{"compound": "Ni3SO6", "space_group": "R3", "system": "spins ferromagnetic", "method": "PBE", "volume [A^3/atom]": 9.5}
{"compound": "CoPtGeSi", "space_group": "Pm", "system": "-0.75% biaxial strain in the (001) plane", "method": "PBE", "volume [A^3/atom]": 14.2}
{"compound": "TiMoCN", "space_group": "P3m1", "system": "[1-100] axis strained uniaxially by +0.5%", "method": "CHGNet 0.3.0 (machine-learned potential)", "volume [A^3/atom]": 10.3}
{"compound": "Zn3S2Se", "space_group": "P3m1", "system": "+1.5% biaxial strain in the (0001) plane", "method": "r2SCAN", "volume [A^3/atom]": 21.0}
{"compound": "HfO2", "space_group": "P42/nmc", "method": "PET-OMat-S (machine-learned potential)", "volume [A^3/atom]": 11.2, "lab value": "HfO2 (P21/c): volume = 11.53 Å³/atom (diffraction)"}
{"compound": "SnGeSi2O8", "space_group": "Pmmm", "method": "PBE", "volume [A^3/atom]": 9.7}
{"compound": "PdCoB2", "space_group": "Pmn21", "method": "PBEsol", "volume [A^3/atom]": 8.9}
{"compound": "InAl", "space_group": "R-3m", "method": "PBE", "volume [A^3/atom]": 22.1}
{"compound": "Nb4IrCu3", "space_group": "P4/mmm", "method": "MACE-MPA-0 (machine-learned potential)", "volume [A^3/atom]": 15.3}
{"compound": "Ni4N", "space_group": "Pm-3m", "system": "+0.5% biaxial strain parallel to (110)", "method": "LDA", "volume [A^3/atom]": 9.7}
{"compound": "In5AlN6", "space_group": "Cm", "method": "PET-OMAD-S (machine-learned potential)", "volume [A^3/atom]": 14.6}
{"compound": "La4P2S3", "space_group": "P-6m2", "method": "PBEsol", "volume [A^3/atom]": 28.4}
{"compound": "Cd4HgS5", "space_group": "Imm2", "system": "+1% biaxial strain parallel to (001)", "method": "r2SCAN+rVV10", "volume [A^3/atom]": 25.2}
{"compound": "SiGe", "space_group": "C2/c", "method": "PBEsol", "volume [A^3/atom]": 21.4}
{"compound": "SnGe3Se2Te2", "space_group": "C2/m", "method": "PET-OMAD-S (machine-learned potential)", "volume [A^3/atom]": 24.8}
{"compound": "In3GaAl2Sb6", "space_group": "Cm", "system": "+0.8% biaxial strain parallel to (100)", "method": "PET-OMAD-S+D3(BJ) (machine-learned potential)", "volume [A^3/atom]": 30.9}
{"compound": "Ta2S5", "space_group": "I4/mmm", "system": "at a pressure of 3 GPa", "method": "r2SCAN", "volume [A^3/atom]": 32.2}
{"compound": "ReRu", "space_group": "P-3m1", "method": "SevenNet-l3i5 (machine-learned potential)", "volume [A^3/atom]": 14.4}
{"compound": "Lu2Y", "space_group": "R-3m", "method": "PBEsol", "volume [A^3/atom]": 28.6}
{"compound": "VOCl", "space_group": "Pmmn", "method": "r2SCAN+D3(BJ)", "volume [A^3/atom]": 16.3, "lab value": "volume = 16.44 Å³/atom (diffraction)"}
{"compound": "Co2Ag2AlP", "space_group": "P3m1", "method": "PBE", "volume [A^3/atom]": 14.7}
{"compound": "Ta3Nb4Ru7", "space_group": "P4mm", "system": "+2.25% biaxial strain parallel to (001)", "method": "PET-OMat-S (machine-learned potential)", "volume [A^3/atom]": 16.4}
{"compound": "Ti2Ru3Al3", "space_group": "P-4m2", "system": "-1.6% biaxial strain in the (100) plane", "method": "PET-OMat-S (machine-learned potential)", "volume [A^3/atom]": 14.5}
{"compound": "In3As2Sb", "space_group": "Cm", "system": "Cm order with 50% unlike pairs", "method": "PBEsol", "volume [A^3/atom]": 30.3}